Task: estimate the PET-OMat-S+D3(BJ) (machine-learned potential) result for Ca4O3 (space group P-43m).
Answer: Tr(κL)/3 at room temperature 18.95 W/m·K and isotropic average of the lattice thermal conductivity tensor at room temperature in the absence of isotopic disorder 19.50 W/m·K

Q: What does PET-OMat-S+D3(BJ) (machine-learned potential) give for Se (space group R3̄)?
A: The Tr(κL)/3 at room temperature is 1.238 W/m·K, the lattice contribution to the thermal conductivity normal to the c axis at room temperature is 1.573 W/m·K, the c-axis phonon thermal conductivity κph at room temperature is 0.567 W/m·K and the isotropic average of the lattice thermal conductivity tensor at room temperature in the absence of isotopic disorder is 1.258 W/m·K.
As measured, Se (P3121) has a thermal conductivity of 1.3 W/(m K) (in the basal plane, 300 K, compiled reference value) and a thermal conductivity of 4.5 W/(m K) (along c, 300 K). As measured, Se (hexagonal, P3121) has a thermal conductivity of 2.1 W/(m K) (polycrystal, 298 K).